Crystal	Symmetry	System	Theory	E_f [eV atom⁻¹]	measured
Ni2NbSi	Cmcm, orthorhombic	-	r²SCAN	-0.53	-
Ti2Se3	R-3	-	r²SCAN	-1.27	-
Ca2MoCu	Pmc21, orthorhombic	-	r²SCAN	0.02	-
BaGa2MoS6	P21	-	r²SCAN	-1.22	-
ordered CrSeI0.5Br0.5	Imm2, orthorhombic	-	r2SCAN+rVV10	-0.83	-
InSb	-	-	r²SCAN	-0.25	formation enthalpy -30.5 kJ/mol, or -0.158 eV/atom
RuO(PO4)	C2/c, monoclinic	-	r²SCAN	-1.67	-
Sr2LaO3	P-3m1, trigonal	-	r²SCAN	-2.96	-
Co2TaGe	P63/mmc	-	r²SCAN	-0.25	-
YNbCo	P4/nmm, tetragonal	-	r²SCAN	-0.05	-
Cu2ZnSiTe4	Pmn21	-	r2SCAN+rVV10	-0.20	-
LaPd6Si3	P21/m, monoclinic	-	r²SCAN	-0.80	-
YCrMoN4	P2/m, monoclinic	-	r²SCAN	-0.80	-
TiGa2Sn2	P4/mmm, tetragonal	-	r²SCAN	0.04	-
CuFeTeO5F	Pna21	-	r2SCAN+U	-1.40	-
NaLiCdSiSe4	Pc	-	r2SCAN+rVV10	-0.94	-
Sc2O3	R-3c, rhombohedral	non-spin-polarized	r2SCAN+rVV10	-3.88	Sc2O3 (cubic, Ia-3): formation enthalpy -1909 kJ/mol
ZrReSi	P4/nmm	-	r²SCAN	-0.59	-
MoAu5P4	P21/m, monoclinic	non-spin-polarized	r2SCAN+rVV10	-0.17	-
FeAl2Rh3O9	P63/mmc	-	r2SCAN+U	-1.87	-
SrMn2PtTe6	C2/m, monoclinic	-	r²SCAN	-0.57	-
NaGaSn7	P3m1, trigonal	-	r2SCAN+rVV10	-0.07	-
CdGa6GeAs8	F-43m	-	r2SCAN+rVV10	-0.31	-
Ba2InTaO6	Fm-3m	-	r2SCANh	-2.99	-